Computed values

Q: What does DFT (PBEsol) give for perovskite LaScO3 ((001) film at -3% biaxial strain, space group P21/m, pseudocubic axes a ≤ b) (remark: not checked against measurements)?
A: The lattice constant a is 3.906 Å, the lattice constant b is 3.906 Å, the lattice constant c is 4.139 Å, the volume per formula unit is 63.15 Å³, the mean bond angle at the anions that join octahedra is 148.0 degrees and the largest deviation of a cell angle from 90° is 1.0 degrees.

Task: estimate the DFT-LDA result for zinc-blende-type Al<sub>0.67</sub>Sc<sub>0.33</sub>N alloyed with Ga at a cation fraction of 33.3% (0 GPa, Sc<sub>16</sub>Al<sub>16</sub>Ga<sub>16</sub>N<sub>48</sub> quasirandom supercell, single configuration).
Answer: lattice constant a 4.533 Å

Task: estimate the r2SCAN meta-GGA result for 9R elemental lithium.
Answer: lattice constant a 3.098 Å and lattice constant c 22.7677 Å
In the lab, it shows a = 3.101, c = 22.765 Å (20 K, diffraction).

Task: estimate the DFT (PBEsol) result for LuOs2Si2 (space group I4/mmm).
Answer: lattice constant a 4.1045 Å and lattice constant c 9.533 Å
In experiments on it, a = 4.12, c = 9.573 Å.

Task: estimate the DFT (PBEsol) result for zinc-blende-type Al<sub>0.67</sub>Sc<sub>0.33</sub>N alloyed with Y at a cation fraction of 16.7% (0 GPa, Al<sub>24</sub>Sc<sub>16</sub>Y<sub>8</sub>N<sub>48</sub> quasirandom supercell, single configuration) (remark: not checked against measurements).
Answer: lattice constant a 4.670 Å

Task: estimate the DFT-LDA result for B1 MgO with 4 substitutional Be on the Mg sublattice per 16-formula-unit supercell (one quasi-random cell, (001) film clamped to the lattice of VN, space group P1, pseudocubic axes a ≤ b) (remark: not checked against measurements).
Answer: lattice constant a 4.035 Å, lattice constant b 4.037 Å, lattice constant c 4.197 Å, volume per formula unit 17.08 Å³ and largest deviation of a cell angle from 90° 1.3 degrees

Q: What does r²SCAN+rVV10 give for a (001) superlattice of rutile TiO2 and ZrO2 (1 and 3 cation planes in turn, stress-free, space group Cmmm, the ideal rutile cell's axes a ≤ b) (remark: not checked against measurements)?
A: The lattice constant a is 4.785 Å, the lattice constant b is 4.785 Å, the lattice constant c is 3.185 Å, the volume per formula unit is 36.47 Å³ and the largest deviation of a cell angle from 90° is 0.2 degrees.

Q: What does r2SCAN meta-GGA give for Hf<sub>0.5</sub>Zr<sub>0.5</sub>O<sub>2</sub> (polar orthorhombic, No. 29) doped with Ga and Ta on 3.12% and 3.12% of the cation sites respectively (0 GPa, Hf<sub>15</sub>Zr<sub>15</sub>GaTaO<sub>64</sub> quasirandom supercell, single configuration) (remark: not checked against measurements)?
A: The lattice constant a is 5.269 Å, the lattice constant b is 5.038 Å and the lattice constant c is 5.070 Å.

Task: estimate the r²SCAN+rVV10 result for Y-substituted wurtzite AlN (8.33% cation-site substitution) ((0001) film, +3% biaxial strain, one Al<sub>44</sub>Y<sub>4</sub>N<sub>48</sub> SQS) (remark: not checked against measurements).
Answer: lattice constant a 3.261 Å and lattice constant c 4.908 Å

Task: estimate the DFT-LDA result for ZrO<sub>2</sub> (polar orthorhombic, Pca2_1) co-doped with La on 3.12% and Gd on 3.12% of cation sites, with charge-compensating vacancies on 1.56% of the O sublattice (0 GPa, Zr<sub>30</sub>LaGdO<sub>63</sub> quasirandom supercell, single configuration) (remark: not checked against measurements).
Answer: lattice constant a 5.231 Å, lattice constant b 5.034 Å and lattice constant c 5.066 Å

Task: estimate the r2SCAN meta-GGA result for Nd-substituted wurtzite GaN (33.3% cation-site substitution) (0 GPa, Ga<sub>32</sub>Nd<sub>16</sub>N<sub>48</sub> quasirandom supercell, single configuration) (remark: not checked against measurements).
Answer: lattice constant a 3.433 Å and lattice constant c 5.459 Å

Task: estimate the r²SCAN+rVV10 result for the 180° polarization domain wall on (10-10) in wurtzite-structure Al<sub>0.926</sub>Mg<sub>0.037</sub>Ti<sub>0.037</sub>N (IDB* zigzag inversion boundary, a single random decoration of 216 lattice sites).
Answer: lattice constant a (of a single domain) 3.121 Å and lattice constant c (of a single domain) 4.982 Å